DFT results

1T-SnSe2 (space group P-3m1), +0.75% uniaxial strain along [11-20] | revPBE+D3(BJ) | average volume per atom 24.9 Å³ per atom [measured: unstrained SnSe2 (P-3m1): volume = 25.74 Å³/atom (diffraction)]
YZn3C2 (space group P6/mmm, #191) | WC | theoretical electronic band gap 0.00 eV